Calculated properties

Task: estimate the r²SCAN result for MgV7O8 (magnesium vanadium oxide) (Fm-3m, no. 225).
Answer: volume 9.8 Å³/atom

Task: estimate the r2SCAN+rVV10 result for HgNa2GeSe4 (I-4, no. 82).
Answer: volume 28.0 Å³/atom

Q: What does r²SCAN give for GdCo3Be2 (P6/mmm)?
A: The volume is 12.5 Å³/atom.

Q: What does r²SCAN give for MnHfF6 (manganese hafnium fluoride) (R-3, no. 148)?
A: The volume is 16.0 Å³/atom.

Q: What does r2SCAN+rVV10 give for MnGd2C2Br (Amm2, no. 38)?
A: The volume is 18.2 Å³/atom.

Q: What does r2SCAN+U give for FeVF6 (iron vanadium fluoride) (R-3, no. 148)?
A: The volume is 12.5 Å³/atom.

Task: estimate the r2SCAN+U result for FeNiOF3 (Pmmm, no. 47).
Answer: volume 11.0 Å³/atom

Q: What does r2SCAN+rVV10 give for Ba2SrCl6 (barium strontium chloride) (P-6, no. 174)?
A: The volume is 27.7 Å³/atom.

Task: estimate the GGA-PBE result for YNi2Si2 (I4/mmm).
Answer: volume 15.1 Å³/atom
In the lab, YNi2Si2 (I4/mmm) shows a volume of 14.97 Å³/atom (diffraction).

Task: estimate the r²SCAN result for Cs2SrSn4 (Cmcm).
Answer: volume 49.2 Å³/atom

Task: estimate the r²SCAN result for MgV8O9 (magnesium vanadium oxide) (Pmmn, no. 59).
Answer: volume 9.7 Å³/atom

Q: What does r2SCAN+U give for Cs2CrF4 (cesium chromium fluoride) (Cmce, no. 64)?
A: The volume is 20.2 Å³/atom.

Q: What does r²SCAN give for intermetallic Ti2Be2Al (Cmmm, no. 65)?
A: The volume is 13.1 Å³/atom.

Q: What does r²SCAN give for Ni5Ge3 (nickel germanide) (C2/c, no. 15)?
A: The volume is 12.1 Å³/atom.

Q: What does r²SCAN give for K5AuSn4 (I-4)?
A: The volume is 39.5 Å³/atom.

Task: estimate the GGA-PBE result for NaLiTe (P63/mmc).
Answer: volume 25.2 Å³/atom
In experiments on NaLiTe (Pnma), the volume is 25.07 Å³/atom (diffraction).